Simulation summary

PET-OMat-S (machine-learned potential) predicts that Hf2ZnN (space group R-3m) (-2.4% biaxial strain in the (0001) plane) has a lowest optical phonon frequency at Γ (imaginary shown as negative) of 107.9 cm⁻¹. r2SCAN gives GeSi5 (space group I-4m2) (-0.8% uniaxial strain along [001]) an elastic strain energy of 0.548 meV atom⁻¹ and a uniaxial stress σ (positive in tension) of -1.039 GPa. PET-OMat-S (machine-learned potential) predicts that monoclinic BaSrH3I (space group C2/m, no. 12) has an arithmetic mean of the Voigt and Reuss shear moduli of 15.57 GPa, a Young's modulus (Voigt–Reuss–Hill average) of 39.63 GPa, a polycrystalline Poisson's ratio ν (Hill average) of 0.273, an isotropic aggregate V_P of 3.352 km/s, a speed of sound (shear waves, polycrystal) of 1.873 km/s and an elastic-constant Debye temperature T_D of 221.1 K. HSEsol+SOC predicts that rhombohedral intermetallic La4Cd3Ga (space group R-3m, no. 166) has a computed bandgap energy of 0.00 eV. MACE-MPA-0 (machine-learned potential) gives Ru2Rh3Al5 (space group P4/mmm) an arithmetic mean of the Voigt and Reuss shear moduli of 127.2 GPa, a Young's modulus (Voigt–Reuss–Hill average) of 315.4 GPa, an elastic constant C11 of 378.2 GPa, an elastic constant C12 of 117.4 GPa, an elastic constant C13 of 109.0 GPa and an elastic constant C33 of 391.6 GPa. SevenNet-l3i5 (machine-learned potential) predicts that tetragonal intermetallic NiAu4Cu (space group P4/mmm, no. 123) has an arithmetic mean of the Voigt and Reuss shear moduli of 10.54 GPa, a Young's modulus (Voigt–Reuss–Hill average) of 30.67 GPa, an elastic constant C11 of 123.9 GPa, an elastic constant C12 of 116.8 GPa, an elastic constant C13 of 110.7 GPa and an elastic constant C33 of 111.6 GPa. PBEsol gives orthorhombic titanium silver boride TiAgB (space group Cmcm, no. 63) (+2.4% biaxial (100) strain at constant perpendicular cell length) an electronic density of states near the Fermi level (within about 0.2 eV) of 0.441 states/eV per atom, an elastic strain energy of 16.25 meV atom⁻¹ and a mean in-plane stress σ_∥ (positive = tensile) of 8.250 GPa. WC gives orthorhombic Rb2PdF3Cl (space group Amm2, no. 38) a computed min. direct gap of 1.627 eV. r2SCAN predicts that Cu2SiTe3 (space group Cmc21) has an average electron effective mass of 0.37 m0. r2SCAN+D3(BJ) gives hexagonal titanium aluminum nitride Ti3AlN2 (space group P6_3/mmc, no. 194) a formation energy per atom of -1.56 eV per atom. PBEsol predicts that tetragonal Mg2GeO4 (magnesium orthogermanate) (space group I-42m, no. 121) has an elastic constant C33 of 82.02 GPa, an elastic constant C44 of 42.90 GPa, a polycrystalline Poisson's ratio ν (Hill average) of 0.344, an isotropic aggregate V_P of 6.025 km/s, a speed of sound (shear waves, polycrystal) of 2.936 km/s and an elastic-constant Debye temperature T_D of 413.3 K. In experiments on Mg2GeO4 (olivine structure, Pnma), the longitudinal speed of sound is 7.4 km/s (polycrystal, bulk density 4.028 g/cm3) and the transverse speed of sound is 4.16 km/s (polycrystal, bulk density 4.038 g/cm3). HLE17 predicts that trigonal intermetallic ReFeNi (space group P3m1, no. 156) (remark: not the ground state) has an electronic density of states near the Fermi level (within about 0.2 eV) of 1.246 states/eV per atom, a mean magnitude of the group velocity on the Fermi surface of 3.057 10⁵ m/s, a spin polarization near E_F of -35.87 % and a max. atomic spin moment m_s of 2.752 μ_B. PBEsol predicts that wurtzite gallium monophosphide ((11-20) plane strained biaxially by +1%) has an atomic volume of 20.4 A^3/atom. Measurements on unstrained GaP (F-43m) find a volume of 20.24 Å³/atom (diffraction). CHGNet 0.3.0 (machine-learned potential) gives monoclinic ordered In0.75Al0.25N (space group Pm, no. 6) (remark: without LO-TO splitting) a highest Γ-point phonon frequency of 602 cm⁻¹. PBEsol predicts that cubic Li9NS3 (space group Pm-3m, no. 221) has an atomic volume of 12.5 A^3/atom. optB88-vdW gives trigonal HfSi4C5 (space group P3m1, no. 156) a harmonic average of the effective mass of holes over crystal directions of 0.715 m0. evGW@r2SCAN predicts that AlAsO4 (space group Cmcm) (on the lattice of AlPO4) has a computed min. direct gap of 7.386 eV. r2SCAN predicts that tetragonal intermetallic Mo2RhAl (space group P4/mmm, no. 123) has a formation energy per atom of -0.27 eV per atom. HSE06 gives tetragonal intermetallic ZrZn (space group P4/mmm, no. 123) (remark: doubtful: it includes the strain energy of another functional's geometry) a formation energy per atom of -0.30 eV per atom. HISS gives tetragonal intermetallic WRuNi2 (space group P4/mmm, no. 123) a speed of sound (shear waves, polycrystal) of 3.216 km/s and an elastic-constant Debye temperature T_D of 464.9 K. HSEsol gives AgIr2Cu (space group P4/mmm) an electronic density of states near the Fermi level (within about 0.2 eV) of 1.118 states/eV per atom, a mean magnitude of the group velocity on the Fermi surface of 4.188 10⁵ m/s, an elastic constant C11 of 248.7 GPa, an elastic constant C12 of 337.5 GPa, an elastic constant C13 of 200.0 GPa and an elastic constant C33 of 230.7 GPa. PBEsol predicts that hexagonal cesium silver telluride Cs3AgTe (space group P6_3/m, no. 176) (-1.5% axial strain along [0001] at fixed cross-section) (remark: doubtful) has an electronic density of states near the Fermi level (within about 0.2 eV) of 0.365 states/eV per atom. HSE06 predicts that rhombohedral Ge4SSeTe2 (space group R3m, no. 160) has a computed min. direct gap of 0.974 eV. MACE-MPA-0 (machine-learned potential) predicts that NaMg2AlS4 (space group I-42m) has a formation energy per atom of -1.31 eV per atom.